At the PBE level, hexagonal NbMoCo$_6$ (P$\bar{6}$m2, #187) shows an average volume per atom of 12 A^3/atom.
According to PET-OMat-S (machine-learned potential), tetragonal silver (I4/mmm, #139) has an average volume per atom of 18 A^3/atom. When Ag (Fm-3m) is measured, the volume is 17.06 Å³/atom (diffraction).
According to PET-OMat-S (machine-learned potential), NiS (Fm-3m) has an average volume per atom of 13 A^3/atom. In experiments on NiS (R3m), the volume is 14.02 Å³/atom (diffraction).
According to PBEsol, monoclinic ordered CdS$_{0.25}$Se$_{0.5}$Te$_{0.25}$ (Pm, #6) (-1% (001) biaxial strain) has an average volume per atom of 28 A^3/atom.
According to PET-OMat-S (machine-learned potential), orthorhombic Ni$_2$CoIn$_3$ (Cmmm, #65) has an average volume per atom of 17 A^3/atom.
At the WC level, β-silicon nitride (P6$_3$/m, #176) (initial symmetry P63/m) shows an average volume per atom of 11 A^3/atom. Experimentally, it has a volume of 10.39 Å³/atom (200 K, diffraction).
At the r2SCAN+D3(BJ) level, LiF (Fm-3m) shows an average volume per atom of 8 A^3/atom. Measurements on it find a volume of 8.17 Å³/atom (diffraction).
According to MACE-MPA-0 (machine-learned potential), trigonal ordered In$_{0.75}$Al$_{0.25}$As (P3m1, #156) has an average volume per atom of 28 A^3/atom.
At the r2SCAN level, rock-salt SnS (Fm-3m) shows an average volume per atom of 25 A^3/atom. As measured, it has a volume of 24.39 Å³/atom (diffraction).
According to rVV10, C15 MgZn2 (Fd-3m) has an average volume per atom of 17 A^3/atom. As measured, MgZn2 (P63/mmc) has a volume of 16.23 Å³/atom (diffraction).
At the PET-OMAD-S (machine-learned potential) level, tetragonal TlYTe$_2$ (I4/mcm, #140) shows an average volume per atom of 33 A^3/atom.
According to PBEsol, tetragonal ordered In$_{0.75}$Ga$_{0.25}$Se (I$\bar{4}$2m, #121) has an average volume per atom of 26 A^3/atom.